Computed values

- rhombohedral magnesium diiodide in R-3m, ultrathin sheet, 3 layers: HSE06+D3 calculated energy gap 4.53 eV
- orthorhombic Ir₃Mn₃Zr₃SiGe₂ in Imm2: DD-PBE0 calculated energy gap 0.76 eV
- monoclinic Cr₂ScTe₄ in C2/m, (001)-oriented surface, 18.4 Å film: HSE calculated energy gap 0.00 eV
- ZnTe in P6422, (11-20) surface, 11.4 Å film: HSE calculated energy gap 1.19 eV; vs experiment: bulk ZnTe (F-43m): band gap = 2.39 eV (2 K)
- tetragonal Ni₅Co in P4/mmm, (110)-oriented surface, 5.2 Å film: HSE12 calculated energy gap 0.00 eV
- trigonal ordered KHgAs₀.₅Sb₀.₅ in P3m1, (11-20)-oriented surface, 7.0 Å film: r2SCAN+D4 calculated energy gap 0.43 eV
- monoclinic K₂HOBr in P2₁/m, (010)-oriented surface, 6.3 Å film: r²SCAN calculated energy gap 3.67 eV
- monoclinic ordered Ge₁.₅Si₁.₅C in Pm: SCAN calculated energy gap 0.00 eV
- rhombohedral ordered Cd₀.₄Zn₀.₆S₀.₄Te₀.₆ in R3m, (11-20)-oriented surface, 4.2 Å film: r²SCAN calculated energy gap 2.67 eV
- YAgAl in P-6m2, (11-20) surface, 6.9 Å film: HSE calculated energy gap 0.00 eV
- Y2ZrN3 in P-3m1: HSE calculated energy gap 0.00 eV
- Bi2Sb2S3Te3 in P2/m, sheet, 1 layer: HISS calculated energy gap 0.62 eV
- orthorhombic indium(II) sulfide in Cmcm: LDA calculated energy gap 0.48 eV; vs experiment: InS (β, orthorhombic, Pnnm): band gap = 2.07 eV (indirect)
- Co3RhAs4S4 in R3: DSH calculated energy gap 1.88 eV
- hexagonal AlCu₅ in P-62m, (10-10)-oriented surface, 15.3 Å film: HSE calculated energy gap 0.00 eV
- orthorhombic zinc tantalate in Imm2: HSE calculated energy gap 4.48 eV; vs experiment: ZnTa2O6 (Pbcn): band gap = 4.36 eV
- VSnSSe3 in Pm: rev-vdW-DF2 calculated energy gap 0.00 eV
- tetragonal Hf₂CN in P4/nmm, (110)-oriented surface, 4.6 Å film: r²SCAN calculated energy gap 0.00 eV
- orthorhombic ordered Hg₀.₂Zn₀.₈Te in Imm2, (100)-oriented surface, 8.7 Å film: HSE03 calculated energy gap 2.12 eV
- orthorhombic Ag₂GeSTe₂ in Cmc2₁, (010)-oriented surface, 7.3 Å film: TM calculated energy gap 0.86 eV
- delta-TiCu in P4/mmm: GGA-PBEsol calculated energy gap 0.00 eV
- La2PdO2 in I4/mmm, (100) surface, 7.9 Å film: HISS calculated energy gap 0.51 eV
- orthorhombic cesium aluminum chloride in Pnma: HISS calculated energy gap 7.55 eV
- Mn2FePtNiPd7 in Cm: HSE12s calculated energy gap 0.00 eV